Calculated properties

| Crystal | Space group | Case | Theory | Volume [Å^3/atom] | experiment |
|---|---|---|---|---|---|
| Ag2Zn3 | P-3m1, No. 164 | - | PET-MAD-S 1.6 (machine-learned potential) | 17.3 | - |
| Cd4Zn4S7Se | P3m1, No. 156 | - | r2SCAN | 22.7 | - |
| TaCoRh | C2/m, No. 12 | -1.5% (001) biaxial strain | LDA | 13.0 | - |
| ZnNi2In | P4/mmm, No. 123 | - | LDA | 12.8 | - |
| InGa3P3Sb | P3m1, No. 156 | - | HSE06 | 23.7 | - |
| Re2MoS5Te | Cm, No. 8 | - | BEEF-vdW | 20.6 | - |
| MnO | Cmc21, No. 36 | -1% (001) biaxial strain | r2SCAN | 12.7 | unstrained MnO (Fm-3m): volume = 10.98 Å³/atom (diffraction) |
| VRu3 | P63/mmc, No. 194 | - | r2SCAN+SOC | 13.4 | - |
| Hf2GaC | R3m, No. 160 | - | r2SCAN+SOC | 16.2 | - |
| VTiCN | R3m, No. 160 | at 5 gigapascals | r2SCAN | 9.1 | - |
| Hf3Ru6In2Ga | Immm | - | r2SCAN+SOC | 16.1 | - |
| TaVIr2 | I-4m2, No. 119 | - | HSE06 | 14.7 | - |
| Au2Ga2SSe3 | C2, No. 5 | - | optPBE-vdW | 25.0 | - |
| BeMg3SeTe3 | Cm, No. 8 | - | PET-OMAD-S (machine-learned potential) | 28.4 | - |
| PdGe | P213 | at 5 GPa | HSE06 | 15.1 | PdGe (Pnma) at ambient pressure: volume = 15.75 Å³/atom (diffraction) |
| o-HfO2 | Pca21, No. 29 | - | PBEsol | 10.9 | HfO2 (P21/c): volume = 11.53 Å³/atom (diffraction) |
| HfSnGe2O8 | Pmmm | - | r2SCAN | 10.8 | - |
| PtNiGe2Si2 | R-3m, No. 166 | -1.2% uniaxial strain parallel to [0001] | MACE-MPA-0 (machine-learned potential) | 16.3 | - |
| GaAl2PAs2 | I-4m2, No. 119 | +3.6% (001) biaxial strain | PET-OMat-S (machine-learned potential) | 23.5 | - |
| Cs3AgAuI | I4/mmm, No. 139 | - | r2SCAN | 44.1 | - |
| cubic ZnSe | - | +1% (110) biaxial strain | PBEsol | 22.7 | unstrained ZnSe (F-43m): volume = 22.55 Å³/atom (diffraction) |
| AgInSe2 | Pmn21, No. 31 | - | HISS | 28.2 | AgInSe2 (I-42d): volume = 27.00 Å³/atom (diffraction) |
| anatase TiO2 | - | +0.5% uniaxial strain parallel to [110] | Buckingham (force field) | 11.3 | unstrained TiO2 (I41/amd): volume = 11.35 Å³/atom (298 K, diffraction) |
| CdS | P42/mnm, No. 136 | -3.6% uniaxial strain parallel to [110] | PET-MAD-S 1.6 (machine-learned potential) | 26.2 | unstrained CdS (F-43m): volume = 24.81 Å³/atom (diffraction) |